Relaxed structures from a DFT study of Er on Zn's site in ZnSe (F-43m)

They can include metastable forms and reference structures, such as a clean host or a free molecule. Learned potentials proposed many of the starting structures, and made any amorphous part.

A periodic cell (ErSe27Zn26, charge +1), relaxed in r2SCAN:
54
Lattice="-8.4998 0 8.4998 0 8.4998 8.4998 -8.4998 8.4998 0" pbc="T T T"
Zn -2.874 2.885 0.041
Zn -5.604 5.615 0.034
Zn -5.663 2.848 2.835
Zn -2.841 5.674 2.84
Zn -2.891 0.053 2.892
Zn -0.041 2.888 2.874
Zn -8.467 5.612 2.898
Zn -5.625 8.486 2.874
Se -4.249 4.251 4.252
Se -7.083 7.087 4.256
Se -9.913 9.917 4.263
Zn -5.607 0.056 5.606
Zn -8.463 2.879 5.63
Zn -0.035 5.617 5.604
Zn -2.874 8.484 5.627
Zn -2.833 2.848 5.664
Zn -11.324 5.68 5.673
Zn -5.66 5.673 5.658
Zn -8.5 8.505 5.678
Zn -5.676 11.33 5.676
Se -7.083 4.267 7.08
Se -9.916 7.083 7.081
Se -4.258 7.087 7.083
Se -12.736 9.921 7.084
Se -7.083 9.915 7.085
Se -9.911 12.747 7.088
Zn -5.626 2.888 8.456
Zn -2.896 5.617 8.464
Zn -8.5 5.687 8.498
Zn -11.321 8.506 8.497
Zn -5.678 8.506 8.501
Zn -8.499 11.327 8.5
Er -8.489 16.909 8.513
Se -9.918 4.27 9.918
Se -12.743 7.09 9.916
Se -7.082 7.084 9.917
Se -9.915 9.916 9.915
Se -4.261 9.918 9.918
Se -12.756 12.74 9.929
Se -7.086 12.746 9.915
Se -15.488 10.034 10.009
Se -10.067 15.445 10.067
Zn -5.674 5.681 11.323
Zn -8.5 8.505 11.319
Zn -11.325 11.33 11.322
Se -9.917 7.089 12.743
Se -7.085 9.919 12.737
Se -15.568 12.742 12.743
Se -12.748 9.934 12.751
Se -9.93 12.735 12.76
Se -12.748 15.572 12.75
Se -15.432 15.449 15.433
Se -10.004 10.018 15.503
Se -12.741 12.739 15.569

A periodic cell (ErSe27Zn26, charge -1), relaxed in r2SCAN with forces of up to 0.14 eV/Å left:
54
Lattice="-8.4998 0 8.4998 0 8.4998 8.4998 -8.4998 8.4998 0" pbc="T T T"
Zn -2.938 2.949 0.051
Zn -2.838 0.027 2.831
Zn -5.674 2.898 2.821
Zn -0.061 2.961 2.938
Zn -5.596 8.5 2.925
Se -4.244 4.295 4.243
Se -7.101 7.106 4.224
Se -9.931 9.947 4.263
Zn -5.531 0.002 5.529
Zn -2.923 8.503 5.603
Zn -2.826 2.896 5.669
Zn -5.661 5.765 5.654
Zn -8.496 8.531 5.664
Zn -7.92 2.23 6.276
Se -12.675 9.885 7.002
Se -7.061 4.467 7.063
Se -9.933 7.112 7.059
Se -4.233 7.107 7.095
Se -7.077 9.946 7.074
Se -9.916 12.797 7.094
Zn -6.236 2.287 7.976
Er -8.383 0.176 8.407
Zn -14.13 5.658 8.51
Zn -8.481 5.764 8.474
Zn -5.67 8.532 8.493
Zn -11.298 8.555 8.489
Zn -8.501 11.364 8.497
Zn -11.439 14.111 8.568
Se -12.855 12.618 9.79
Se -9.911 4.3 9.906
Se -12.742 7.122 9.906
Se -7.066 7.114 9.929
Se -4.268 9.948 9.93
Se -9.923 9.97 9.92
Se -7.097 12.799 9.912
Se -9.969 15.521 9.959
Se -15.496 10.064 10.229
Zn -14.08 14.123 11.215
Zn -11.329 5.71 11.325
Zn -8.495 8.555 11.296
Zn -11.315 11.562 11.315
Zn -8.585 14.108 11.43
Se -9.91 7.123 12.741
Se -7 9.881 12.673
Se -12.718 9.992 12.721
Se -12.674 15.508 12.674
Se -15.554 12.808 12.751
Se -9.785 12.61 12.857
Zn -8.519 5.662 14.128
Zn -11.217 14.115 14.069
Zn -14.154 11.361 14.15
Se -15.418 15.481 15.414
Se -10.212 10.044 15.511
Se -12.748 12.804 15.55

A periodic cell (ErSe64Zn63, charge +1), relaxed in r2SCAN with forces of up to 0.16 eV/Å left:
128
Lattice="-11.333 0 11.333 0 11.333 11.333 -11.333 11.333 0" pbc="T T T"
Zn -2.896 2.898 0.034
Zn -5.661 5.662 0.015
Zn -8.425 8.427 0.028
Zn -5.678 2.847 2.844
Zn -8.491 5.659 2.843
Zn -2.844 5.682 2.843
Zn -5.658 8.494 2.842
Zn -2.908 0.031 2.908
Zn -0.033 2.901 2.898
Zn -11.307 8.426 2.91
Zn -8.434 11.309 2.9
Se -4.252 4.253 4.252
Se -7.083 7.083 4.25
Se -9.916 9.915 4.258
Se -12.752 12.75 4.26
Zn -5.667 0.016 5.667
Zn -8.489 2.847 5.656
Zn -2.844 2.847 5.677
Zn -11.319 5.662 5.673
Zn -5.667 5.671 5.666
Zn -0.015 5.664 5.662
Zn -14.166 8.501 5.681
Zn -8.492 8.493 5.676
Zn -2.843 8.494 5.657
Zn -11.335 11.335 5.685
Zn -5.666 11.319 5.668
Zn -8.503 14.166 5.678
Se -7.081 4.253 7.081
Se -9.915 7.084 7.085
Se -4.251 7.083 7.082
Se -12.75 9.917 7.087
Se -7.086 9.914 7.085
Se -9.918 12.749 7.087
Se -15.582 12.753 7.083
Se -12.752 15.582 7.084
Zn -8.426 0.033 8.425
Zn -11.301 2.898 8.438
Zn -0.029 8.428 8.424
Zn -2.898 11.307 8.436
Zn -5.656 2.847 8.488
Zn -14.164 5.677 8.503
Zn -8.49 5.681 8.489
Zn -2.843 5.659 8.489
Zn -16.986 8.502 8.501
Zn -11.331 8.505 8.502
Zn -5.677 8.493 8.49
Zn -14.165 11.34 8.501
Zn -8.503 11.333 8.502
Zn -11.337 14.166 8.502
Zn -5.678 14.165 8.502
Zn -8.501 16.987 8.501
Se -9.915 4.261 9.915
Se -12.75 7.087 9.917
Se -7.084 7.084 9.915
Se -15.58 9.917 9.916
Se -9.917 9.916 9.917
Se -4.259 9.914 9.916
Se -12.749 12.749 9.917
Se -7.087 12.749 9.918
Se -18.406 12.751 9.913
Se -15.582 15.582 9.914
Se -9.918 15.579 9.918
Se -12.751 18.409 9.915
Zn -8.435 2.901 11.3
Zn -11.333 5.689 11.333
Zn -5.671 5.663 11.318
Zn -2.91 8.427 11.305
Zn -14.165 8.505 11.336
Zn -8.502 8.504 11.33
Zn -16.981 11.335 11.331
Zn -11.333 11.335 11.333
Zn -5.686 11.335 11.334
Zn -14.164 14.166 11.329
Zn -8.503 14.166 11.337
Zn -11.334 16.984 11.333
Er -11.327 22.621 11.341
Se -12.75 9.916 12.75
Se -15.58 12.749 12.748
Se -9.917 12.749 12.75
Se -12.749 15.579 12.749
Se -12.751 4.261 12.752
Se -15.582 7.085 12.751
Se -9.916 7.087 12.75
Se -18.409 9.915 12.75
Se -7.087 9.916 12.751
Se -4.26 12.75 12.754
Se -18.398 15.599 12.759
Se -7.085 15.581 12.753
Se -15.609 18.388 12.761
Se -9.915 18.409 12.751
Se -21.14 12.862 12.859
Se -12.88 21.121 12.879
Zn -8.503 5.678 14.164
Zn -11.336 8.505 14.164
Zn -5.681 8.501 14.165
Zn -14.164 11.333 14.163
Zn -8.501 11.339 14.165
Zn -16.989 14.165 14.164
Zn -11.33 14.166 14.164
Zn -14.166 16.987 14.165
Se -12.751 7.085 15.582
Se -15.581 9.915 15.581
Se -9.916 9.917 15.58
Se -12.748 12.749 15.579
Se -18.395 12.758 15.605
Se -7.084 12.752 15.583
Se -21.24 15.599 15.602
Se -15.584 15.579 15.585
Se -9.915 15.581 15.582
Se -18.417 18.412 15.583
Se -12.761 18.387 15.611
Se -15.607 21.236 15.608
Zn -8.501 8.502 16.986
Zn -11.332 11.335 16.98
Zn -14.164 14.165 16.989
Zn -17 17 17
Se -12.75 9.915 18.408
Se -15.603 12.758 18.398
Se -9.914 12.75 18.406
Se -18.415 15.58 18.416
Se -12.759 15.596 18.401
Se -21.238 18.388 18.391
Se -15.582 18.411 18.418
Se -18.392 21.237 18.393
Se -12.855 12.855 21.145
Se -21.12 21.121 21.12
Se -15.6 15.597 21.241
Se -18.39 18.387 21.239

A periodic cell (ErSe27Zn26, charge +1), relaxed in HSE06:
54
Lattice="-8.4998 0 8.4998 0 8.4998 8.4998 -8.4998 8.4998 0" pbc="T T T"
Zn -2.874 2.885 0.041
Zn -5.604 5.615 0.034
Zn -5.663 2.848 2.835
Zn -2.841 5.674 2.84
Zn -2.891 0.053 2.892
Zn -0.041 2.888 2.874
Zn -8.467 5.612 2.898
Zn -5.625 8.486 2.874
Se -4.249 4.251 4.252
Se -7.083 7.087 4.256
Se -9.913 9.917 4.263
Zn -5.607 0.056 5.606
Zn -8.463 2.879 5.63
Zn -0.035 5.617 5.604
Zn -2.874 8.484 5.627
Zn -2.833 2.848 5.664
Zn -11.324 5.68 5.673
Zn -5.66 5.673 5.658
Zn -8.5 8.505 5.678
Zn -5.676 11.33 5.676
Se -7.083 4.267 7.08
Se -9.916 7.083 7.081
Se -4.258 7.087 7.083
Se -12.736 9.921 7.084
Se -7.083 9.915 7.085
Se -9.911 12.747 7.088
Zn -5.626 2.888 8.456
Zn -2.896 5.617 8.464
Zn -8.5 5.687 8.498
Zn -11.321 8.506 8.497
Zn -5.678 8.506 8.501
Zn -8.499 11.327 8.5
Er -8.489 16.909 8.513
Se -9.918 4.27 9.918
Se -12.743 7.09 9.916
Se -7.082 7.084 9.917
Se -9.915 9.916 9.915
Se -4.261 9.918 9.918
Se -12.756 12.74 9.929
Se -7.086 12.746 9.915
Se -15.488 10.034 10.009
Se -10.067 15.445 10.067
Zn -5.674 5.681 11.323
Zn -8.5 8.505 11.319
Zn -11.325 11.33 11.322
Se -9.917 7.089 12.743
Se -7.085 9.919 12.737
Se -15.568 12.742 12.743
Se -12.748 9.934 12.751
Se -9.93 12.735 12.76
Se -12.748 15.572 12.75
Se -15.432 15.449 15.433
Se -10.004 10.018 15.503
Se -12.741 12.739 15.569

A periodic cell (ErSe27Zn26, net moment 1 μB), relaxed in HSE06 with forces of up to 0.16 eV/Å left:
54
Lattice="-8.4998 0 8.4998 0 8.4998 8.4998 -8.4998 8.4998 0" pbc="T T T"
Zn -2.866 2.878 0.045
Zn -5.593 5.607 0.03
Zn -5.666 2.847 2.836
Zn -2.839 5.679 2.839
Zn -2.888 0.056 2.887
Zn -0.047 2.884 2.869
Zn -8.47 5.604 2.908
Zn -5.618 8.486 2.881
Se -4.248 4.253 4.25
Se -7.084 7.09 4.251
Se -9.914 9.918 4.261
Zn -5.612 0.056 5.61
Zn -8.457 2.875 5.635
Zn -0.033 5.611 5.594
Zn -2.876 8.483 5.625
Zn -2.834 2.848 5.664
Zn -11.321 5.68 5.679
Zn -5.662 5.677 5.659
Zn -8.499 8.506 5.677
Zn -5.677 11.33 5.677
Se -7.081 4.268 7.08
Se -9.914 7.088 7.086
Se -4.255 7.088 7.084
Se -12.738 9.917 7.083
Se -7.086 9.916 7.088
Se -9.911 12.754 7.086
Zn -5.63 2.884 8.451
Zn -2.906 5.609 8.465
Zn -8.5 5.685 8.499
Zn -11.323 8.506 8.498
Zn -5.678 8.507 8.5
Zn -8.499 11.333 8.5
Er -8.493 16.957 8.508
Se -9.919 4.269 9.919
Se -12.747 7.089 9.915
Se -7.085 7.087 9.914
Se -9.912 9.915 9.912
Se -4.262 9.918 9.917
Se -12.765 12.733 9.931
Se -7.085 12.755 9.913
Se -15.48 10.035 10.017
Se -10.06 15.44 10.059
Zn -5.679 5.682 11.32
Zn -8.5 8.506 11.321
Zn -11.323 11.328 11.322
Se -9.914 7.09 12.746
Se -7.084 9.916 12.739
Se -15.568 12.733 12.735
Se -12.746 9.937 12.754
Se -9.933 12.728 12.77
Se -12.748 15.573 12.75
Se -15.44 15.443 15.441
Se -10.008 10.019 15.495
Se -12.73 12.729 15.568

A periodic cell (ErSe27Zn26, charge -1), relaxed in HSE06:
54
Lattice="-8.4998 0 8.4998 0 8.4998 8.4998 -8.4998 8.4998 0" pbc="T T T"
Zn -2.933 2.95 0.057
Zn -2.836 0.021 2.828
Zn -5.671 2.906 2.821
Zn -0.068 2.961 2.934
Zn -5.597 8.498 2.928
Se -4.244 4.308 4.242
Se -7.102 7.107 4.226
Se -9.936 9.945 4.262
Zn -5.527 0.004 5.524
Zn -2.924 8.502 5.604
Zn -2.825 2.903 5.666
Zn -5.661 5.763 5.653
Zn -8.496 8.526 5.663
Zn -7.937 2.244 6.262
Se -12.667 9.892 7.008
Se -7.062 4.464 7.063
Se -9.932 7.111 7.062
Se -4.236 7.109 7.095
Se -7.079 9.945 7.074
Se -9.913 12.799 7.095
Zn -6.229 2.294 7.985
Er -8.379 0.192 8.41
Zn -14.128 5.659 8.512
Zn -8.483 5.759 8.478
Zn -5.671 8.527 8.493
Zn -11.296 8.551 8.492
Zn -8.502 11.359 8.498
Zn -11.443 14.106 8.562
Se -12.859 12.606 9.778
Se -9.914 4.312 9.909
Se -12.744 7.128 9.906
Se -7.069 7.113 9.931
Se -4.267 9.947 9.933
Se -9.928 9.97 9.925
Se -7.098 12.8 9.91
Se -9.972 15.503 9.964
Se -15.491 10.065 10.235
Zn -14.082 14.114 11.206
Zn -11.33 5.718 11.325
Zn -8.5 8.552 11.295
Zn -11.312 11.561 11.316
Zn -8.578 14.102 11.436
Se -9.912 7.128 12.742
Se -7.007 9.889 12.662
Se -12.712 9.994 12.717
Se -15.554 12.811 12.749
Se -12.672 15.499 12.673
Se -9.773 12.596 12.865
Zn -8.521 5.665 14.126
Zn -14.155 11.355 14.15
Zn -11.206 14.107 14.072
Se -15.419 15.485 15.417
Se -10.215 10.043 15.507
Se -12.746 12.806 15.548

A periodic cell (ErSe27Zn26, charge +1), relaxed in DD-RSH-CAM:
54
Lattice="-8.4998 0 8.4998 0 8.4998 8.4998 -8.4998 8.4998 0" pbc="T T T"
Zn -2.874 2.885 0.041
Zn -5.604 5.615 0.034
Zn -5.663 2.848 2.835
Zn -2.841 5.674 2.84
Zn -2.891 0.053 2.892
Zn -0.041 2.888 2.874
Zn -8.467 5.612 2.898
Zn -5.625 8.486 2.874
Se -4.249 4.251 4.252
Se -7.083 7.087 4.256
Se -9.913 9.917 4.263
Zn -5.607 0.056 5.606
Zn -8.463 2.879 5.63
Zn -0.035 5.617 5.604
Zn -2.874 8.484 5.627
Zn -2.833 2.848 5.664
Zn -11.324 5.68 5.673
Zn -5.66 5.673 5.658
Zn -8.5 8.505 5.678
Zn -5.676 11.33 5.676
Se -7.083 4.267 7.08
Se -9.916 7.083 7.081
Se -4.258 7.087 7.083
Se -12.736 9.921 7.084
Se -7.083 9.915 7.085
Se -9.911 12.747 7.088
Zn -5.626 2.888 8.456
Zn -2.896 5.617 8.464
Zn -8.5 5.687 8.498
Zn -11.321 8.506 8.497
Zn -5.678 8.506 8.501
Zn -8.499 11.327 8.5
Er -8.489 16.909 8.513
Se -9.918 4.27 9.918
Se -12.743 7.09 9.916
Se -7.082 7.084 9.917
Se -9.915 9.916 9.915
Se -4.261 9.918 9.918
Se -12.756 12.74 9.929
Se -7.086 12.746 9.915
Se -15.488 10.034 10.009
Se -10.067 15.445 10.067
Zn -5.674 5.681 11.323
Zn -8.5 8.505 11.319
Zn -11.325 11.33 11.322
Se -9.917 7.089 12.743
Se -7.085 9.919 12.737
Se -15.568 12.742 12.743
Se -12.748 9.934 12.751
Se -9.93 12.735 12.76
Se -12.748 15.572 12.75
Se -15.432 15.449 15.433
Se -10.004 10.018 15.503
Se -12.741 12.739 15.569

A periodic cell (ErSe27Zn26, charge -1), relaxed in DD-RSH-CAM:
54
Lattice="-8.4998 0 8.4998 0 8.4998 8.4998 -8.4998 8.4998 0" pbc="T T T"
Zn -2.938 2.951 0.062
Zn -2.835 0.011 2.826
Zn -5.669 2.908 2.815
Zn -0.075 2.962 2.942
Zn -5.599 8.498 2.925
Se -4.242 4.31 4.239
Se -7.107 7.11 4.222
Se -9.94 9.941 4.259
Zn -5.529 0.001 5.527
Zn -5.653 5.768 5.644
Zn -2.92 8.5 5.607
Zn -2.818 2.907 5.664
Zn -8.498 8.524 5.664
Zn -7.963 2.284 6.235
Se -12.661 9.897 6.995
Se -7.058 4.474 7.06
Se -9.933 7.114 7.063
Se -4.235 7.112 7.1
Se -7.079 9.945 7.074
Se -9.906 12.804 7.089
Zn -6.205 2.324 8.003
Er -8.386 0.197 8.417
Zn -14.131 5.668 8.506
Zn -8.487 5.758 8.483
Zn -5.672 8.526 8.495
Zn -11.303 8.554 8.487
Zn -8.498 11.357 8.494
Zn -11.445 14.095 8.556
Se -12.871 12.585 9.767
Se -9.914 4.313 9.908
Se -12.746 7.132 9.901
Se -7.069 7.115 9.932
Se -4.264 9.943 9.935
Se -9.92 9.964 9.917
Se -7.093 12.805 9.902
Se -9.968 15.491 9.961
Se -15.505 10.065 10.244
Zn -14.091 14.101 11.203
Zn -11.329 5.723 11.323
Zn -8.495 8.553 11.302
Zn -11.309 11.538 11.315
Zn -8.571 14.088 11.439
Se -9.908 7.132 12.742
Se -6.997 9.894 12.658
Se -12.716 9.992 12.722
Se -12.669 15.481 12.67
Se -15.556 12.814 12.755
Se -9.759 12.573 12.88
Zn -8.516 5.674 14.131
Zn -11.201 14.094 14.083
Zn -14.158 11.355 14.153
Se -15.429 15.503 15.426
Se -10.22 10.038 15.524
Se -12.752 12.808 15.55

A periodic cell (ErSe27Zn26, net moment 1 μB), relaxed in DD-RSH-CAM with forces of up to 0.13 eV/Å left:
54
Lattice="-8.4998 0 8.4998 0 8.4998 8.4998 -8.4998 8.4998 0" pbc="T T T"
Zn -2.904 2.867 0.075
Zn -2.841 5.679 2.839
Zn -0.069 2.873 2.908
Zn -5.609 8.452 2.889
Se -4.251 4.241 4.249
Se -7.095 7.07 4.239
Se -9.941 9.869 4.239
Zn -2.854 2.789 5.644
Zn -8.424 2.869 5.594
Zn -2.89 8.446 5.61
Zn -5.664 5.679 5.655
Zn -8.504 8.502 5.668
Zn -5.669 11.342 5.672
Zn -8.515 14.127 5.687
Se -7.077 4.261 7.08
Se -9.92 7.071 7.079
Se -4.246 7.066 7.092
Se -12.76 9.871 7.059
Se -7.077 9.903 7.077
Se -9.932 12.689 7.067
Zn -5.589 2.876 8.431
Er -8.486 0.419 8.514
Zn -8.5 5.683 8.499
Zn -11.33 8.502 8.495
Zn -5.673 8.5 8.502
Zn -8.501 11.317 8.498
Zn -11.316 14.125 8.479
Zn -5.683 14.124 8.518
Se -9.919 4.261 9.923
Se -12.756 7.069 9.906
Se -7.078 7.07 9.923
Se -9.921 9.903 9.922
Se -4.244 9.868 9.943
Se -7.071 12.692 9.932
Se -12.724 12.764 9.91
Se -9.895 15.51 9.885
Se -15.345 10.169 10.153
Zn -8.498 8.5 11.328
Zn -11.326 11.342 11.332
Zn -8.488 14.129 11.311
Zn -14.164 14.154 11.335
Zn -11.302 16.918 11.298
Zn -5.65 11.292 11.35
Se -9.905 12.762 12.732
Se -9.905 7.066 12.757
Se -12.746 9.928 12.753
Se -7.056 9.868 12.757
Se -15.589 12.764 12.774
Se -12.747 15.563 12.753
Zn -11.332 14.151 14.167
Zn -14.2 16.917 14.2
Se -10.147 10.161 15.351
Se -12.766 12.76 15.595
Se -15.607 15.508 15.611

A periodic cell (ErSe27Zn26, net moment 1 μB), relaxed in HSE06:
54
Lattice="-8.4998 0 8.4998 0 8.4998 8.4998 -8.4998 8.4998 0" pbc="T T T"
Zn -2.905 2.876 0.062
Zn -2.844 5.671 2.843
Zn -0.063 2.879 2.909
Zn -5.602 8.457 2.896
Se -4.25 4.226 4.25
Se -7.086 7.068 4.239
Se -9.929 9.875 4.248
Zn -8.437 2.877 5.594
Zn -2.89 8.454 5.61
Zn -5.659 5.672 5.653
Zn -8.5 8.491 5.668
Zn -11.347 11.288 5.652
Zn -5.675 11.339 5.676
Zn -8.521 14.129 5.679
Se -7.074 4.258 7.076
Se -9.916 7.068 7.083
Se -4.243 7.065 7.084
Se -12.751 9.875 7.071
Se -7.079 9.895 7.08
Se -9.925 12.697 7.073
Zn -5.589 2.881 8.437
Er -8.488 0.386 8.512
Zn -8.5 5.675 8.5
Zn -11.331 8.491 8.499
Zn -5.67 8.49 8.498
Zn -8.501 11.311 8.499
Zn -11.323 14.127 8.474
Zn -5.678 14.129 8.519
Se -9.923 4.258 9.925
Se -12.758 7.067 9.915
Se -7.081 7.068 9.919
Se -9.919 9.895 9.921
Se -4.251 9.876 9.929
Se -7.076 12.701 9.925
Se -12.725 12.765 9.914
Se -9.925 15.51 9.914
Se -15.347 10.157 10.151
Zn -8.501 8.49 11.33
Zn -11.323 11.339 11.325
Zn -5.656 11.291 11.344
Zn -8.484 14.132 11.319
Zn -14.167 14.159 11.333
Zn -11.318 16.952 11.313
Se -9.912 12.763 12.73
Se -9.913 7.065 12.759
Se -12.744 9.935 12.755
Se -7.071 9.875 12.75
Se -15.585 12.764 12.774
Se -12.749 15.569 12.751
Zn -11.332 14.159 14.168
Zn -14.186 16.951 14.183
Se -10.136 10.143 15.363
Se -12.768 12.762 15.587
Se -15.58 15.509 15.58
